Calculated properties

pyrite platinum diphosphide, Li$_{\mathrm{i}}^{0}$ defect, 24-atom cell by DFT (PBEsol) → greatest distance moved by any host atom 0.306 Å
Pd$_2$Cu$_3$ (space group R$\bar{3}$m) by PET-OMat-S (machine-learned potential) → atomic volume 13 Å³/atom
Mg$_2$PdZn(110) surface (space group P4/mmm), 4.5 Å film by DFT (PBEsol) → mean distance to the closest neighbouring atom 2.698 Å, slab thickness between the outermost nuclei 2.599 Å, shortest nearest-neighbor distance 2.669 Å
LaCo$_2$Ge$_2$(100) surface (space group I4/mmm), 4.0 Å film by r2SCAN meta-GGA → electron work function 4.0 eV
Sr$_2$ZrSnO$_6$(100) surface (space group P4/mbm), 8.7 Å film by DFT (PBE) → surface energy 1.0 J/m2
InGaAl₂S₆ (space group Cm, monoclinic) by DFT (PBE) (remark: doubtful: it includes the strain energy of another functional's geometry) → enthalpy of formation -0.8 eV per atom
PtTe (space group P63/mmc), (10-10) surface, 11.0 Å film by r2SCAN meta-GGA (remark: doubtful: it includes the strain energy of another functional's geometry) → surface energy 0.3 J/m2
SiPBr (space group Ima2), Te substituting for Br, 1 in 10 by PBE+D4 (remark: doubtful) → calculated largest eigenvalue gap in the neighborhood of the Fermi level 0.289 eV
Ta$_2$NbGe$_6$(001) surface (space group C222), 13.5 Å film by PW91 (remark: doubtful: it includes the strain energy of another functional's geometry) → surface energy 1.7 J/m2
MgZn$_4$S$_3$Se$_2$ (space group R3m) by DFT (PBE) → shear modulus (VRH average) 26.89 GPa, E$_{VRH}$ 70.41 GPa, elastic stiffness c11 100.6 GPa, elastic stiffness c12 46.77 GPa
RuNiSi$_4$(101) surface (space group P4/mmm), 12.7 Å film by r2SCAN meta-GGA (remark: doubtful: the cells may differ in a second way, such as a distortion that only some of them made, so their differences needn't come from the stated change) → density of states N(E) averaged over approximately E$_F$ ± 0.2 eV 0.279 states/eV per atom
Bi$_4$O$_4$TeSe (space group Cmmm) by HSE06@PBE → calculated band gap 0.8 eV
manganese bismuthide(10$\bar{1}$0) surface (space group P6$_3$/mmc), 11.2 Å film by DFT (PBE) → surface energy 0.7 J/m2
ordered Cs$_{0.25}$K$_{0.75}$(110) surface (space group P4/mmm), 15.1 Å film by PBE+D3(BJ) (remark: doubtful: it includes the strain energy of another functional's geometry) → surface energy 0.1 J/m2
In3AlN4 (space group P3m1) by DFT (PBEsol) → atomic volume 14 Å³/atom
ordered Mg$_{0.5}$Hg$_{0.5}$Te (space group P$\bar{4}$m2) by RPBE → MgTe–HgTe mixing energy (F$\bar{4}$3m endmembers as reference) 0.953 meV atom⁻¹
PdSe2 (space group Pa-3) by r2SCAN meta-GGA → atomic volume 20 Å³/atom [observed: PdSe2 (Pbca): volume = 21.20 Å³/atom (diffraction)]
FeB-type YPt by DFT (PBEsol) → lattice constant a 6.906 Å, lattice parameter b 4.495 Å, lattice parameter c 5.503 Å, density 11.04 g/cm^3, mean distance to the closest neighbouring atom 2.851 Å, shortest nearest-neighbor distance 2.851 Å
molybdomenite (lead(II) selenite) by PBE+rVV10L → hole effective mass m$_h$* harmonically averaged over directions 2.012 m_0
caesium chloride, (110) film, about 8 Å thick, with Rb for the outermost Cs by PBE0@PBE → ionization potential (IP) 7.0 eV
2H-moly disulfide, V$_{\mathrm{Mo}}^{0}$ defect, under +1% of biaxial strain in the (0001) plane, 24-atom cell, S-rich by PBE+D3(BJ) → E$_f$ 3.9 eV
CoPdNi(11$\bar{2}$0) surface (space group P3m1), 3.9 Å film by DFT (PBE) → mean distance to the closest neighbouring atom 2.404 Å, slab thickness between the outermost nuclei 2.766 Å, shortest nearest-neighbor distance 2.208 Å
La$_2$FeAlO$_6$ (space group R$\bar{3}$) by MACE-MPA-0 (machine-learned potential) (remark: not the ground state; without LO-TO splitting) → maximum zone-center phonon frequency (no LO-TO splitting) 585 cm-1
ordered Mg$_{0.5}$Zn$_{0.5}$Cl$_2$ (space group C2/m), sheet, 1 layer by DFT-LDA → ionization potential (IP) 8.1 eV
ordered ZnS$_{0.5}$Se$_{0.5}$(11$\bar{2}$0) surface (space group R3m), 3.9 Å film by PET-OMat-S (machine-learned potential) → surface energy 0.3 J/m2
Cu3Se2 (space group P-421m), (100) surface, 6.2 Å film by vdW-DF-C09 → density of states N(E) averaged over approximately E$_F$ ± 0.2 eV 0.740 states/eV per atom
ScPb$_2$TaO$_6$ (space group Amm2), V$_{\mathrm{Pb}}^{0}$ defect, 30-atom cell by DFT (PBEsol) → mean outward NN displacement Δr around the defect 0.243 Å, greatest distance moved by any host atom 0.647 Å
Li$_2$Sb$_2$Se$_3$S (space group P1) by PET-OMat-S (machine-learned potential) → Debye temperature from elastic constants 198.3 K
zinc tin trioxide (space group C2/m) by SevenNet-0+D3(BJ) (machine-learned potential) → K$_0$ 108 GPa
3R-MoSe2 (space group R3m), sheet, 2 layers by GLLB-SC → hole effective mass m$_h$* harmonically averaged over directions 1.295 m_0
Zr$_4$TaC$_5$ (space group I4/mmm) by rev-vdW-DF2 (remark: doubtful: it includes the strain energy of another functional's geometry) → enthalpy of formation -0.9 eV per atom
CdZn3S4 (space group P3m1) by PBE0 → calculated largest eigenvalue gap in the neighborhood of the Fermi level 3.498 eV, calculated gap between the highest occupied and lowest unoccupied levels 3.498 eV [observed: Cd0.25Zn0.75S (alloy, P63mc): band gap = 3.2 eV (film, optical absorption)]